First-principles data

Crystal; Symmetry; System; Theory; Result; experimental value
Ag2FeSi2O6; Fdd2; -; PBE+U; "lattice constant a 7.992 Å; lattice constant b 21.84 Å; lattice constant c 7.197 Å"; -
BaAl2HfO6; I-42m; -; r2SCAN; "lattice constant a 5.313 Å; lattice constant c 7.564 Å; density 7.246 g/cm³; mean distance to the nearest neighbour 2.013 Å"; -
VPtNi; Imm2; -; PBE; "lattice constant a 2.688 Å; lattice constant b 3.658 Å; lattice constant c 8.021 Å; density 12.83 g/cm³; mean distance to the nearest neighbour 2.606 Å; shortest distance from Ni to its first shell of neighbours 2.595 Å"; -
Cu2InAlS4; I-4; +1% biaxial strain in the (001) plane; PBE; "lattice constant a 5.508 Å; lattice constant c 10.76 Å; density 4.039 g/cm³; mean distance to the nearest neighbour 2.332 Å; shortest distance from Cu to its first shell of neighbours 2.328 Å; longest distance from Cu to its first shell of neighbours 2.352 Å"; -
LiTaO3; R-3c; +1.5% biaxial strain in the (0001) plane; r2SCAN; "lattice constant a 5.265 Å; lattice constant c 13.55 Å; density 7.223 g/cm³; mean distance to the nearest neighbour 1.996 Å; shortest distance from Ta to its first shell of neighbours 1.991 Å; longest distance from Ta to its first shell of neighbours 1.991 Å"; "unstrained LiTaO3 (trigonal, R-3c): a = 5.22, c = 13.763 Å; unstrained LiTaO3 (trigonal, R3c): density = 7.454 g/cm³ (298 K, X-ray density)"
WS2; -; ultrathin sheet; LDA; "lattice constant a 3.122 Å; mean distance to the nearest neighbour 2.383 Å; height between the outermost atoms 3.118 Å; shortest distance from W to its first shell of neighbours 2.383 Å; longest distance from W to its first shell of neighbours 2.383 Å"; -
MgCdCu4Si2Se8; Pm; -; PBEsol; "lattice constant a 6.503 Å; lattice constant b 7.956 Å; lattice constant c 6.747 Å; density 5.132 g/cm³; mean distance to the nearest neighbour 2.361 Å; β of the conventional cell 90.00 °"; -
2H-TaS2; P63/mmc; -; PBE+D3(BJ); "lattice constant a 3.300 Å; lattice constant c 11.73 Å; density 7.355 g/cm³; mean distance to the nearest neighbour 2.467 Å"; a = 3.314 Å (hexagonal), density = 6.86 g/cm³ (hexagonal)
MgV2O4; I41/a; -; PBE+U; "lattice constant a 6.096 Å; lattice constant c 8.464 Å"; -
Sr3CrN3; P63/m; +1% uniaxial strain parallel to [0001]; PBE; "lattice constant a 7.795 Å; lattice constant c 5.305 Å; density 4.246 g/cm³; mean distance to the nearest neighbour 2.146 Å; shortest distance from N to its first shell of neighbours 1.728 Å; longest distance from N to its first shell of neighbours 1.728 Å"; unstrained Sr3CrN3 (P63/m): a = 7.724, c = 5.249 Å (single crystal, single-crystal X-ray diffraction)
w-BN; -; ε_biax = +1% in the (11-20) plane; PBEsol; "lattice constant a 2.560 Å; lattice constant c 4.247 Å; density 3.439 g/cm³; mean distance to the nearest neighbour 1.564 Å; shortest distance from B to its first shell of neighbours 1.564 Å; longest distance from B to its first shell of neighbours 1.591 Å"; "unstrained BN (w-BN, P63mc): a = 2.55, c = 4.213 Å (298 K, X-ray structural analysis); unstrained BN (wurtzite, P63mc): density = 3.48 g/cm³ (300 K)"
Ni4AgAuSn2; P4/mmm; ε_biax = -1.5% in the (001) plane; PBE; "lattice constant a 4.309 Å; lattice constant c 6.397 Å; density 10.86 g/cm³; mean distance to the nearest neighbour 2.681 Å; shortest distance from Ni to its first shell of neighbours 2.679 Å; longest distance from Ni to its first shell of neighbours 2.687 Å"; -
Cu6ZnBi; Pmm2; -; r2SCAN; "lattice constant a 4.209 Å; lattice constant b 5.743 Å; lattice constant c 4.605 Å; density 9.782 g/cm³; mean distance to the nearest neighbour 2.543 Å; shortest distance from Cu to its first shell of neighbours 2.448 Å"; -
InAlP2; P-4m2; -0.5% uniaxial strain along [110]; PBE; "lattice constant a 4.036 Å; lattice constant c 5.737 Å; density 3.620 g/cm³; mean distance to the nearest neighbour 2.441 Å; shortest distance from P to its first shell of neighbours 2.404 Å; longest distance from P to its first shell of neighbours 2.552 Å"; -
LaScBiAlO6; R3; -; PBE; "lattice constant a 5.773 Å; lattice constant c 13.92 Å; density 6.397 g/cm³; mean distance to the nearest neighbour 2.051 Å; shortest distance from Sc to its first shell of neighbours 2.125 Å; longest distance from Sc to its first shell of neighbours 2.221 Å"; -
stannite-type Cu2ZnSnSe4; -; P = 8 GPa; PBEsol; "lattice constant a 5.485 Å; lattice constant c 10.97 Å; density 6.308 g/cm³; mean distance to the nearest neighbour 2.343 Å; shortest distance from Zn to its first shell of neighbours 2.376 Å; longest distance from Zn to its first shell of neighbours 2.376 Å"; "Cu2ZnSnSe4 (stannite, I-42m) at ambient pressure: density = 5.67 g/cm³ (298 K); Cu2ZnSnSe4 (I-42m) at ambient pressure: a = 5.692 Å (polycrystal, powder X-ray diffraction)"
NaLiAg2In4S8; C2; ε_biax = +4.5% in the (001) plane; PBEsol; "lattice constant a 8.685 Å; lattice constant b 11.68 Å; lattice constant c 7.971 Å; density 3.950 g/cm³; mean distance to the nearest neighbour 2.509 Å; shortest distance from In to its first shell of neighbours 2.477 Å"; -
Sc2Ge2Te5; P-3m1; +1% uniaxial strain parallel to [1-100]; rev-vdW-DF2; "lattice constant a 4.198 Å; lattice constant c 17.01 Å; density 5.617 g/cm³; mean distance to the nearest neighbour 2.918 Å; shortest distance from Te to its first shell of neighbours 2.844 Å; longest distance from Te to its first shell of neighbours 3.080 Å"; -
ilmenite ZnSnO3; -; P = 4.5 GPa; PBEsol; "lattice constant a 5.269 Å; lattice constant c 13.82 Å; density 6.957 g/cm³; mean distance to the nearest neighbour 2.013 Å; mean distance from the Sn site to its 6 nearest neighbours 2.071 Å"; ZnSnO3 (R-3) at ambient pressure: a = 5.284, c = 14.091 Å (powder, X-ray diffraction)
K2CrAuF8; Immm; -; PBE+U; "lattice constant a 5.389 Å; lattice constant b 6.404 Å; lattice constant c 11.85 Å"; -
ZnCdW2O6; R32; ε_biax = -1.5% in the (0001) plane; PBEsol; "lattice constant a 5.451 Å; lattice constant c 12.88 Å; density 9.644 g/cm³; mean distance to the nearest neighbour 2.015 Å; shortest distance from Zn to its first shell of neighbours 2.027 Å; longest distance from Zn to its first shell of neighbours 2.027 Å"; -
Sn2SSe2Te; P3m1; -; rVV10; "lattice constant a 3.936 Å; lattice constant c 12.59 Å; density 5.458 g/cm³; mean distance to the nearest neighbour 2.815 Å"; -
SrTiO3; Amm2; -; PBE; "lattice constant a 3.930 Å; lattice constant b 5.592 Å; lattice constant c 5.612 Å; density 4.941 g/cm³; mean distance to the nearest neighbour 2.062 Å; shortest distance from Sr to its first shell of neighbours 2.683 Å"; SrTiO3 (Pm-3m): density = 5.13 g/cm³ (specific gravity)
InSbS4; Cmmm; at 6 GPa; PBEsol; "lattice constant a 8.102 Å; lattice constant b 8.400 Å; lattice constant c 3.812 Å; density 4.669 g/cm³; mean distance to the nearest neighbour 2.476 Å; shortest distance from S to its first shell of neighbours 2.454 Å"; -